First-principles data

With MACE-MPA-0 (machine-learned potential), we obtain for Zn₅CdGeO₈ (Immm, no. 71) a formation energy of -1.46 eV per atom.
With MACE-MPA-0 (machine-learned potential), we obtain for FePtZnCu (I-4m2, no. 119) a volume of 13.6 Å³ per atom.
With PBEsol, we obtain for PbCu2GeO4 (I222) a computed band gap of 0.77 eV.
With vdW-DF-cx, we obtain for Ni₃Pt₄Cu (P4/mmm, no. 123) a net magnetic moment of 0.42 μB per atom.
With SG4, we obtain for CaYPd₄Si₂P₂ (P4mm, no. 99) (+1% [110] uniaxial strain) a density of states within about 0.2 eV of the Fermi level of 0.400 states/eV per atom, an energy relative to the unstrained cell of 0.500 meV/atom and a uniaxial stress, positive in tension of 1.005 GPa.
With HSE06, we obtain for BaRuPF (P4/nmm, no. 129) a density of states within about 0.2 eV of the Fermi level of 0.122 states/eV per atom.
With HSE06, we obtain for AuScO₂ (R-3m, no. 166) an elastic Debye temperature of 337.9 K.
Calculations on CdHg4Se5 (I-4) with r²SCAN yield a density of 7.364 g/cm³, a mean distance to the nearest neighbour of 2.670 Å, a lattice constant a of 9.774 Å, a lattice constant c of 6.182 Å and a mean distance from the Se site to its 4 nearest neighbours of 2.677 Å.
When ZnS (phase not stated) is measured, the hole mass is 0.59 m_e. Calculations on 4H-zinc monosulfide with PBEsol yield a hole mass (harmonic mean over directions) of 0.391 m_e.
With HSE06, we obtain for MgNbOsAl (F-43m, no. 216) a volume of 15.3 Å³ per atom.
With GAM, we obtain for Zr₂Pt₆B (Fm-3m, no. 225) a density of states within about 0.2 eV of the Fermi level of 1.158 states/eV per atom.
With PBEsol, we obtain for TaMnPt₆ (P4/mmm, no. 123) (remark: doubtful) a magnetocrystalline anisotropy (positive for an easy axis) of 0.083 meV/atom and a magnetocrystalline anisotropy per volume (positive for an easy axis) of 0.886 MJ/m³.
Calculations on Cu2InGaSe4 (I-4) with r²SCAN yield a shear modulus (Hill average) of 10.94 GPa, a Young's modulus (Hill average) of 28.91 GPa, an elastic constant C11 of 47.55 GPa, an elastic constant C12 of 36.12 GPa and an elastic constant C13 of 13.29 GPa.
With r²SCAN, we obtain for Ga4Al2PSb5 (P3m1) (+2.25% uniaxial strain along [1-100]) a lattice constant a of 4.315 Å, a lattice constant c of 21.00 Å, a density of 4.838 g/cm³, a mean distance to the nearest neighbour of 2.587 Å, a shortest distance from Sb to its first shell of neighbours of 2.632 Å and a longest distance from Sb to its first shell of neighbours of 2.688 Å.
With r²SCAN+D4, we obtain for H₃PO₄ (orthophosphoric acid) (Cm, no. 8) (remark: doubtful) a hole mass (harmonic mean over directions) of 3.138 m_e.
Experimentally, Na3TaF8 (C2/c) at ambient pressure has a volume of 12.28 Å³/atom (153 K, diffraction). Calculations on Na₃TaF₈ (sodium octafluorotantalate) (C2/c, no. 15) (pressure: 2 GPa) with LDA yield a volume of 11.2 Å³ per atom.
With HSE06, we obtain for SrZrIrAl (F-43m, no. 216) a computed band gap of 1.18 eV.
With PBEsol, we obtain for Ag₁₂In₃Au (Im-3m, no. 229) a density of states within about 0.4 eV of the Fermi level of 0.272 states/eV per atom.
With PBEsol+DMFT, we obtain for Pt₄PdCo₇ (P-1, no. 2) a largest lasting moment of a d shell in the paramagnet of 1.205 μB, a largest instantaneous moment of a d shell of 1.767 μB and a mass enhancement of the quasiparticles of 2.819.
Calculations on CaFeTeO₆ (P312, no. 149) (↑↑↓ spin order) with PBEsol yield a net magnetic moment of 0.07 μB per atom.
Calculations on Li₃AgSc₈Ni₄ (I4/mmm, no. 139) with r²SCAN yield a density of states within about 0.4 eV of the Fermi level of 0.747 states/eV per atom.
Calculations on NaTi2O4 (Fd-3m) with WC yield a formation energy of -3.00 eV per atom.
Calculations on BaHfAsPO₈ (Cm, no. 8) with B3LYP yield a computed smallest direct gap of 6.764 eV.
Calculations on Co₂PtPd (P4/mmm, no. 123) (-1% [001] uniaxial strain) with PBEsol+DMFT yield a largest lasting moment of a d shell in the paramagnet of 1.797 μB and a largest instantaneous moment of a d shell of 1.944 μB.